First-principles data

Q: What does r2SCAN give for NiGeO$_{3}$ in R$\bar{3}$, rhombohedral?
A: The modulus of elasticity in shear is 105 GPa and the Young modulus is 271 GPa.

Task: estimate the r2SCAN result for Zr$_{6}$ON$_{5}$ in C2/m, monoclinic.
Answer: mean atomic volume 12.1 A^3/atom

Q: What does r2SCAN give for ZnSc$_{4}$S$_{2}$ in Cmcm, orthorhombic?
A: The mean atomic volume is 19.6 A^3/atom.

Task: estimate the r2SCAN result for Al$_{8}$Fe$_{4}$Lu in I4/mmm, tetragonal.
Answer: mean atomic volume 14.3 A^3/atom
In experiments on it, the volume is 14.77 Å³/atom (diffraction).

Q: What does r2SCAN give for a (110)-oriented Zn$_{2}$Ti$_{4}$O surface in Fd$\bar{3}$m, cubic?
A: The specific surface energy is 1.97 J m⁻².

Task: estimate the r²SCAN+rVV10 result for 1T-platinum disulfide.
Answer: modulus of elasticity in shear 35 GPa and Young modulus 86 GPa

Task: estimate the r²SCAN+rVV10 result for SnCuTb$_{3}$Se$_{7}$ in P6$_{3}$, hexagonal.
Answer: bulk elastic modulus 58 GPa

Task: estimate the r²SCAN+U result for CuCrSbO6 in P42nm.
Answer: bulk elastic modulus 216 GPa

Q: What does HSE06 give for ZnInGaO$_{4}$ (indium gallium zinc oxide) in R3m, rhombohedral?
A: The calculated direct gap E$_{g}$^dir is 3.04 eV, the ρ$_{calc}$ is 6.39 g/cm³ and the signed distance to the hull of all other phases (positive above) is 21 meV atom⁻¹.
As measured, ZnInGaO4 (R-3m) has a band gap of 3.5 eV (single crystal) and a density of 6.1 g/cm³ (single crystal, epitaxial film, X-ray reflectivity).

Q: What does the Bethe-Salpeter equation (on r²SCAN's bands) give for Li2Ti4O9 in P-3c1?
A: The E$_{b}$^BSE (lowest singlet exciton) is 0.793 eV, the first bright exciton energy above S$_{1}$ is 0.000 meV, the splitting between the lowest singlet and the first non-dark singlet is 0.000 meV, the total oscillator strength of the lowest bright exciton is 2.53 per nm³, the oscillator strength of the first bright exciton along its strongest polarization direction is 3.8 per nm³ and the ΔE$_{ST}$ is 72.2 meV.

Task: estimate the Boltzmann equation in r²SCAN+rVV10, with S's mass set to 79 result for In2GeS in I-42d (temperature: 300, mass of: S, mass: 79.0).
Answer: average lattice thermal conductivity at 300 K (BTE, r2SCAN) with the atomic mass of one element changed 6.70 W m⁻¹ K⁻¹, largest principal value of the r2SCAN BTE lattice thermal conductivity tensor at 300 K with the mass of one element artificially altered 6.80 W m⁻¹ K⁻¹, lowest directional κ$_{L}$ at 300 K (r2SCAN, phonon BTE, mass of one element altered) 6.50 W m⁻¹ K⁻¹, κ$_{lat}$ anisotropy ratio (max/min) at 300 K from the r2SCAN phonon BTE with mass substitution on a single element 1.05, orientationally averaged lattice thermal conductivity κ$_{l}$ at 300 K with monoisotopic elements and mass substitution on one species (Peierls–Boltzmann equation, r2SCAN) 6.75 W m⁻¹ K⁻¹ and average phonon linewidth-to-frequency ratio at 300 K from the r2SCAN Boltzmann transport equation with the mass of one element modified 1.52 %

Q: What does r²SCAN+DMFT at 600 K with no U on the anions give for Ti$_{5}$N$_{4}$ in I4/m, tetragonal (double counting: following, bands: r2scan, kelvin: 600, wavelength: 5000)?
A: The energy gap of the paramagnetic phase in the DMFT optical-response calculation is 0.0 eV, the R(5000 nm) from DMFT is 89 %, the DMFT absorption coefficient at 5000 nm is 33.9 per μm, the DMFT optical conductivity integrated up to 0.5 eV, normalized to the band-structure value is 97 %, the α$_{sol}$ (flat surface, DMFT) is 35.6 % and the T$_{vis}$ of a 10 nm metal film from DMFT is 30 %.

Q: What does HSE06 give for KAsTe$_{2}$ in C2, monoclinic?
A: The calculated band-gap energy is 1.26 eV.

Q: What does r2SCAN give for L12 scandium trialuminide?
A: The λ⟨ω²⟩ (r2SCAN, with any SOC correction) is 206 meV² and the logarithmic average phonon frequency ω$_{log}$ in r2SCAN, including any spin-orbit correction is 29.6 meV.

Q: What does HSE06 give for CuTbOSe in P4/nmm, tetragonal (remark: 4f levels left out)?
A: The calculated direct gap E$_{g}$^dir is 2.42 eV and the calculated band-gap energy (incl. SOC) is 2.35 eV.

Q: What does HSE06 give for beta-Sr2SiO4 in P21/c?
A: The calculated band-gap energy is 6.34 eV.